DFT results

ordered W0.75Mo0.25Ge0.25Si1.75 (space group No. 25); optB88-vdW; V/N: 14.1 Å³/atom
galena (PbS); r2SCAN; V/N: 26.7 Å³/atom [experimental value: volume = 26.06 Å³/atom (250 K, diffraction)]
NbSiC2 (space group No. 186), pressure: 20 GPa; PET-OMAD-S (machine-learned potential); V/N: 11.2 Å³/atom
rock-salt TaC (space group Fm-3m); LAK; V/N: 11.3 Å³/atom [experimental value: volume = 11.04 Å³/atom (diffraction)]
HfMoN2 (space group P-6m2); PET-OMat-S (machine-learned potential); V/N: 12.6 Å³/atom
ordered Ge0.125Si0.875 (space group No. 215), (001) biaxial strain, ε = -1.2%; PBE; V/N: 20.6 Å³/atom
NiAs-type PtBi (space group No. 194); r2SCAN; V/N: 23.0 Å³/atom [experimental value: volume = 22.13 Å³/atom (diffraction)]
Cu8O3S (space group No. 111), uniaxial strain ε = -2% along [110]; PBEsol; V/N: 14.0 Å³/atom